Calculated properties

Task: estimate the DFT (r2SCAN) result for Ag2ScAlO4 [P-3m1] ((1,1) superlattice).
Answer: volume 12.4 Å³ per atom

Q: What does DFT (PBEsol) give for GeSi5 [P3m1] ((0001) in-plane biaxial strain of -1.5%)?
A: The volume is 19.9 Å³ per atom.

Task: estimate the hybrid DFT (HSE06) result for BaSrCu2Ga2 [P-3m1].
Answer: volume 26.1 Å³ per atom

Task: estimate the DFT (PBEsol) result for IrCu7 [Fm-3m].
Answer: volume 11.8 Å³ per atom

Q: What does rMS-RPBEl give for SnPb3CGe3 [P3m1]?
A: The volume is 28.1 Å³ per atom.

Q: What does r2SCAN+rVV10 give for Mg3Y6Cu2Ni [Cmmm] ((010) in-plane biaxial strain of -0.5%)?
A: The volume is 23.7 Å³ per atom.

When unstrained FeS (P4/nmm) is measured, the volume is 16.98 Å³/atom (diffraction).
Q: What does DFT-LDA give for FeS [P4/nmm] (ε_[100] = +1%, uniaxial)?
A: The volume is 14.9 Å³ per atom.

Q: What does hybrid DFT (HSE06) give for MgCdVO4 [Cm]?
A: The volume is 12.2 Å³ per atom.

Q: What does MS0 give for ScRuGa [P-62m]?
A: The volume is 16.2 Å³ per atom.

Task: estimate the BEEF-vdW result for MgNdCo2P2 [P-3m1].
Answer: volume 15.5 Å³ per atom

Q: What does SevenNet-l3i5 (machine-learned potential) give for Cs2KZrOCl5 [I4mm]?
A: The volume is 32.1 Å³ per atom.

Task: estimate the DFT (PBEsol) result for TaTi2Al4 [I4/mmm].
Answer: volume 16.0 Å³ per atom

Task: estimate the vdW-DF-cx result for Mg4RhPd2Au [R-3m].
Answer: volume 15.8 Å³ per atom

Q: What does DFT (PBEsol) give for SnPbGe2 [Pmc2_1] ((001) in-plane biaxial strain of +1.6%)?
A: The volume is 30.7 Å³ per atom.

Q: What does DFT (r2SCAN) give for CuSnCl6 [R-3]?
A: The volume is 22.9 Å³ per atom.

Task: estimate the optB88-vdW result for Rb2AgInBr4 [P2/m].
Answer: volume 35.2 Å³ per atom

Q: What does r2SCAN+D3(BJ) give for TiAs2S6 [R3]?
A: The volume is 23.6 Å³ per atom.

Task: estimate the hybrid DFT (HSE06) result for Mn2CoZn [P4mm] (under an applied pressure of 2.5 GPa).
Answer: volume 14.7 Å³ per atom

Task: estimate the PET-OMat-S (machine-learned potential) result for Hf2RuZn [P4/mmm].
Answer: volume 17.6 Å³ per atom

Task: estimate the PET-OMAD-S (machine-learned potential) result for zincblende AlP.
Answer: volume 20.5 Å³ per atom

Task: estimate the PET-OMat-S (machine-learned potential) result for Ga2Al5P4As3 [R3m].
Answer: volume 22.0 Å³ per atom

Task: estimate the BEEF-vdW result for Cd4SSe2Te [R3m] (-2% biaxial strain in the (10-10) plane).
Answer: volume 30.5 Å³ per atom

Q: What does DFT-LDA give for GaScAl2N4 [Cm]?
A: The volume is 9.1 Å³ per atom.

Task: estimate the DFT (PBEsol) result for Y6Si3Te2S [C2/m].
Answer: volume 24.7 Å³ per atom